Simulation summary

HSE06 run on Sr3Ta2O8 [C2/m], NM calculation finished: volume = 16.0 Å³/atom
r2SCAN run on Y2GeP [Cmcm] finished: volume = 23.0 Å³/atom
r2SCAN run on V3Zn [Pm-3n] finished: volume = 13.8 Å³/atom
r2SCAN run on Na3Zn2O4 [Pnnm] finished: volume = 12.3 Å³/atom
r2SCAN run on MnCoAl5 [Cmcm] finished: volume = 14.1 Å³/atom
r2SCAN run on α-anhydrous beryllium sulfate finished: volume = 11.6 Å³/atom; vs lab value: volume 11.59 Å³/atom (diffraction)
r2SCAN+U run on juangodoyite Na2Cu(CO3)2 finished: volume = 11.5 Å³/atom; vs lab value: volume 11.52 Å³/atom (120 K, diffraction)
r2SCAN+rVV10 run on GdCrB4 [Pbam] finished: volume = 9.9 Å³/atom
r2SCAN run on RbBiO2 [C2/c] finished: volume = 21.4 Å³/atom
r2SCAN+rVV10 run on ZnInAsSe [R3m] finished: volume = 25.5 Å³/atom
r2SCAN run on KWSbO6 [Ima2] finished: volume = 15.2 Å³/atom
r2SCAN+D4 run on SbSiTe3 [R-3] finished: volume = 32.8 Å³/atom
HSE06 run on rutile GeO2 [P42/mnm] finished: volume = 9.3 Å³/atom; vs lab value: volume 9.26 Å³/atom (diffraction)
r2SCAN run on Eu3Ir4Ge4 [I-43m] finished: volume = 20.3 Å³/atom
r2SCAN+rVV10 run on KLi2(OH)3 [Cmcm] finished: volume = 9.7 Å³/atom
r2SCAN run on Ti3SnO8 [Cmmm] finished: volume = 10.8 Å³/atom